Simulation summary

Al4Sb3P [P-43m] by PBEsol -> Voigt–Reuss–Hill shear modulus 32.39 GPa, VRH-averaged elastic modulus E 82.42 GPa, frequency of the highest optical mode at Γ in the computed cell 363.5 cm-1, enthalpy of mixing ΔH$_{mix}$ from the F$\bar{4}$3m end members AlSb and AlP 46.34 meV atom⁻¹, Hill-averaged Poisson ratio 0.273, Vickers hardness H$_{V}$ from an empirical formula 4.890 GPa
Ta$_{2}$WCu [P4/mmm, no. 123] by MACE-MPA-0 (machine-learned potential) -> Voigt–Reuss–Hill shear modulus 77.55 GPa, VRH-averaged elastic modulus E 207.8 GPa, elastic stiffness c11 329.2 GPa, elastic stiffness c12 183.4 GPa, elastic stiffness c13 161.3 GPa, elastic stiffness c33 288.4 GPa
ordered Mg$_{0.5}$Zn$_{0.5}$S$_{0.5}$Se$_{0.5}$ [P3m1, no. 156], -0.5% biaxial strain parallel to (0001) by PBEsol -> Voigt–Reuss–Hill shear modulus 21.14 GPa, VRH-averaged elastic modulus E 56.90 GPa, elastic stiffness c11 90.48 GPa, elastic stiffness c12 47.65 GPa, elastic stiffness c13 41.15 GPa
ordered Sc$_{0.5}$Ga$_{0.5}$YN$_{2}$ [R$\bar{3}$m, no. 166] by PBEsol -> Voigt–Reuss–Hill shear modulus 86.77 GPa, VRH-averaged elastic modulus E 225.5 GPa, elastic stiffness c11 334.2 GPa, elastic stiffness c12 132.8 GPa, elastic stiffness c13 97.80 GPa
delafossite CuAlO2 [R-3m] by PBEsol -> Voigt–Reuss–Hill shear modulus 83.18 GPa, VRH-averaged elastic modulus E 216.8 GPa, elastic stiffness c11 302.0 GPa, elastic stiffness c12 78.02 GPa, elastic stiffness c13 96.38 GPa
B1 calcium monosulfide, at 2 gigapascals by PBEsol -> Voigt–Reuss–Hill shear modulus 44.96 GPa, VRH-averaged elastic modulus E 111.1 GPa, elastic stiffness c11 159.8 GPa, elastic stiffness c12 25.10 GPa, elastic stiffness c44 34.13 GPa
D022 tantalum trialuminide by PET-OMAD-S (machine-learned potential) -> Voigt–Reuss–Hill shear modulus 83.94 GPa, VRH-averaged elastic modulus E 205.7 GPa, frequency of the highest optical mode at Γ in the computed cell 380.1 cm-1, Hill-averaged Poisson ratio 0.225, polycrystalline P-wave velocity 5.824 km/s, polycrystalline transverse sound velocity 3.468 km/s
Cd$_{2}$MgS$_{3}$ [Imm2, no. 44] by PET-OMAD-S (machine-learned potential) -> Voigt–Reuss–Hill shear modulus 16.61 GPa, VRH-averaged elastic modulus E 45.50 GPa, Hill-averaged Poisson ratio 0.369, polycrystalline P-wave velocity 4.486 km/s, polycrystalline transverse sound velocity 2.041 km/s, Debye temperature Θ$_{D}$ from the average sound velocity 237.6 K
SrGaSiH [P3m1, no. 156] by PBEsol -> Voigt–Reuss–Hill shear modulus 45.31 GPa, VRH-averaged elastic modulus E 106.9 GPa, elastic stiffness c11 154.5 GPa, elastic stiffness c12 35.96 GPa, elastic stiffness c13 24.43 GPa
sphalerite-type cadmium(II) selenide, -1.6% biaxial strain parallel to (001) by PBEsol -> Voigt–Reuss–Hill shear modulus 14.96 GPa, VRH-averaged elastic modulus E 41.11 GPa, strain energy 2.063 meV atom⁻¹, half-trace of the in-plane stress tensor (compression negative) -0.687 GPa, Hill-averaged Poisson ratio 0.374; vs experiment: CdSe (F-43m): Young's modulus = 53 GPa (film, on GaSb (211)B substrate, nanoindentation); unstrained CdSe (P63mc): shear modulus = 15.3 GPa, Poisson's ratio = 0.37
MgCN2 [R-3m] by PBEsol -> Voigt–Reuss–Hill shear modulus 25.49 GPa, VRH-averaged elastic modulus E 70.69 GPa, elastic stiffness c11 148.6 GPa, elastic stiffness c12 46.17 GPa, elastic stiffness c13 61.57 GPa
Zr2RuC [P63/mmc] by MACE-MPA-0 (machine-learned potential) -> Voigt–Reuss–Hill shear modulus 57.21 GPa, VRH-averaged elastic modulus E 152.0 GPa, elastic stiffness c11 239.9 GPa, elastic stiffness c12 97.83 GPa, elastic stiffness c13 93.32 GPa, elastic stiffness c33 282.8 GPa
ZrSiC2 [P3m1] by PBEsol -> Voigt–Reuss–Hill shear modulus 52.07 GPa, VRH-averaged elastic modulus E 141.3 GPa, elastic stiffness c11 270.4 GPa, elastic stiffness c12 93.74 GPa, elastic stiffness c13 132.0 GPa
AlB$_{2}$N$_{2}$P [I$\bar{4}$m2, no. 119], -2.4% biaxial strain parallel to (001) by PBEsol -> Voigt–Reuss–Hill shear modulus 171.3 GPa, VRH-averaged elastic modulus E 416.7 GPa, elastic stiffness c11 526.2 GPa, elastic stiffness c12 45.27 GPa, elastic stiffness c13 150.9 GPa
Pd2CuSb [P3m1] by PET-OMat-S (machine-learned potential) -> Voigt–Reuss–Hill shear modulus 23.02 GPa, VRH-averaged elastic modulus E 64.10 GPa, elastic stiffness c11 104.4 GPa, elastic stiffness c12 84.81 GPa, elastic stiffness c13 95.98 GPa, elastic stiffness c33 176.3 GPa
Al$_{2}$Ir [P4/mmm, no. 123] by PET-OMAD-S (machine-learned potential) -> Voigt–Reuss–Hill shear modulus 75.86 GPa, VRH-averaged elastic modulus E 194.7 GPa, frequency of the highest optical mode at Γ in the computed cell 389.1 cm-1, Hill-averaged Poisson ratio 0.283, polycrystalline P-wave velocity 5.571 km/s, polycrystalline transverse sound velocity 3.064 km/s
K2NaInF6 [Fm-3m] by CHGNet 0.3.0 (machine-learned potential) -> Voigt–Reuss–Hill shear modulus 16.11 GPa, VRH-averaged elastic modulus E 41.93 GPa, elastic stiffness c11 66.31 GPa, elastic stiffness c12 19.71 GPa, elastic stiffness c44 12.53 GPa, Hill-averaged Poisson ratio 0.302
Ba2NH [R-3m], +1% biaxial strain in the (0001) plane by PBEsol -> Voigt–Reuss–Hill shear modulus 21.05 GPa, VRH-averaged elastic modulus E 52.62 GPa, elastic stiffness c11 72.61 GPa, elastic stiffness c12 23.43 GPa, elastic stiffness c13 19.28 GPa
body-centered cubic elemental lithium by PET-OMAD-S (machine-learned potential) -> Voigt–Reuss–Hill shear modulus 3.24 GPa, VRH-averaged elastic modulus E 9.00 GPa, elastic stiffness c11 13.54 GPa, elastic stiffness c12 13.12 GPa, elastic stiffness c44 9.83 GPa, Hill-averaged Poisson ratio 0.387; vs experiment: shear modulus = 4.3 GPa (bcc), Young's modulus = 12 GPa, C11 = 14.2 GPa (298 K), C12 = 11.44 GPa (bcc, single crystal, 298 K), C44 = 8.8 GPa (298 K, EBSD-coupled nanoindentation), Poisson's ratio = 0.359 (bcc)
Co$_{2}$ZrSi$_{2}$ [Fmmm, no. 69] by PET-OMAD-S (machine-learned potential) -> Voigt–Reuss–Hill shear modulus 106.6 GPa, VRH-averaged elastic modulus E 267.5 GPa, frequency of the highest optical mode at Γ in the computed cell 505.3 cm-1, Hill-averaged Poisson ratio 0.255, polycrystalline P-wave velocity 6.953 km/s, polycrystalline transverse sound velocity 3.987 km/s
KZnAs [P63/mmc] by PET-OMAD-S (machine-learned potential) -> Voigt–Reuss–Hill shear modulus 23.06 GPa, VRH-averaged elastic modulus E 57.04 GPa, elastic stiffness c11 100.6 GPa, elastic stiffness c12 32.25 GPa, elastic stiffness c13 12.29 GPa, elastic stiffness c33 44.06 GPa
α-copper(I) gallium oxide by PET-OMAD-S (machine-learned potential) -> Voigt–Reuss–Hill shear modulus 55.56 GPa, VRH-averaged elastic modulus E 149.6 GPa, elastic stiffness c11 234.8 GPa, elastic stiffness c12 87.75 GPa, elastic stiffness c13 102.2 GPa, elastic stiffness c33 487.4 GPa
ZnTe [F-43m], at 1.5 GPa by PBEsol -> Voigt–Reuss–Hill shear modulus 24.62 GPa, VRH-averaged elastic modulus E 64.68 GPa, elastic stiffness c11 78.57 GPa, elastic stiffness c12 47.29 GPa, elastic stiffness c44 33.38 GPa; vs experiment: ZnTe (F-43m) at ambient pressure: shear modulus = 23.4 GPa, Young's modulus = 61.3 GPa (bulk sample, nanoindentation), C11 = 71.3 GPa (300 K), C44 = 31.2 GPa (300 K); ZnTe (cubic, F-43m) at ambient pressure: C12 = 40.7 GPa
Ru$_{2}$Ti$_{3}$ [I4/mmm, no. 139] by MACE-MPA-0 (machine-learned potential) -> Voigt–Reuss–Hill shear modulus 89.99 GPa, VRH-averaged elastic modulus E 233.6 GPa, elastic stiffness c11 370.9 GPa, elastic stiffness c12 93.57 GPa, elastic stiffness c13 109.2 GPa, elastic stiffness c33 365.6 GPa